DFT results

Ga2Al4O9 [P-3c1] | HSE06 | calculated minimum vertical gap between the valence and conduction bands 6.67 eV
RbTmZrSe4 [P-1] | r2SCAN+rVV10 | bulk modulus K 30 GPa
Ga2(CN2)3 [R-3c] | r2SCAN | shear modulus 47 GPa | modulus of elasticity 121 GPa
Mn3Sc2O6 [C2/m] | HSE06 | V/N 11.8 Å^3/atom
wurtzite-derived CdGeN2 | DD-r2SCANH with spin-orbit coupling | calculated VBM–CBM gap 2.56 eV
Co3SeS [R3] | r2SCAN | heat of formation -0.10 eV atom⁻¹
cristobalite SiO2 [P41212] | r2SCAN, harmonic | softest optical mode frequency at the Γ point (r2SCAN, negative for an unstable mode) 48 cm-1 | highest optical phonon frequency at the Gamma point calculated with r2SCAN without LO/TO splitting 1199 cm-1 | r2SCAN minimum phonon frequency ω_min over cell-doubling modes (< 0 if imaginary) 40 cm-1 | most negative vibrational frequency with the r2SCAN meta-GGA (0 if all frequencies are real) 0 cm-1 | maximum phonon frequency (r2SCAN) 1246 cm-1 | phonon DOS centroid (r2SCAN) 566 cm-1 [measured: highest zone-centre phonon 1196 cm⁻¹ (powder, infrared spectroscopy)]
MgPt3 [R-3m], (01-12) facet | r2SCAN (remark: perhaps lowered by a distortion) | surface energy γ 1.19 J/m^2
Ta4SbSe2 [I4/mmm] | r2SCAN+D4 | V/N 19.6 Å^3/atom
Na2Ba2YB3N6 [Fmmm], (311) surface | r2SCAN (remark: may be polar) | surface energy γ 1.19 J/m^2
BiMgTeI3 [P3m1] | r2SCAN+rVV10 | bulk modulus K 19 GPa
L12 TiCo3 [Pm-3m] | r2SCAN | shear modulus 65 GPa | modulus of elasticity 177 GPa
HfSiO [P4/nmm], (101) facet | r2SCAN | non-dissociative NH3 adsorption energy with the r2SCAN functional -1.03 eV
Mo8TcBi [Cmcm], no spin | r2SCAN+rVV10 | ρ 10.54 g/cm3 | cohesive energy (E_coh) 5.69 eV atom⁻¹ | N(E_F) 0.459 per eV per atom
Ru4Al3Ge [Pmmm] | r2SCAN | magnetic moment per atom 0.00 μB/atom
Cs3Y4Cu6O4I13 [Pmma] | PBEsol | ρ 5.28 g/cm3
Bi2MgO6 [Pbcn] | r2SCAN | V/N 12.5 Å^3/atom
MgNiIr4Zn2 [Pmm2], (010) facet | r2SCAN | surface energy γ 1.73 J/m^2
B20 MnSi [P213], (110) surface, slab: large | RPBE | RPBE adsorption energy of C 2.00 eV | RPBE adsorption energy of O -0.66 eV | difference in energy of adsorption (C minus O) at the GGA-RPBE level 2.67 eV
Pb8Ti15MoO40 [Cm], (110) facet | r2SCAN | surface energy γ 0.58 J/m^2
Zr2Ge2SbTe [P4/nmm] | r2SCAN+rVV10 | shear modulus 54 GPa | modulus of elasticity 126 GPa
Ni3In [P63/mmc] | r2SCAN | heat of formation -0.06 eV atom⁻¹ [measured: formation enthalpy -47.1 kJ/mol, or -0.122 eV per atom (at 298 K)]
Fe2ReSi [I4/mmm] | r2SCAN | V/N 12.1 Å^3/atom
SrTi4(AsO4)6 [R-3] | r2SCAN | shear modulus 44 GPa | modulus of elasticity 106 GPa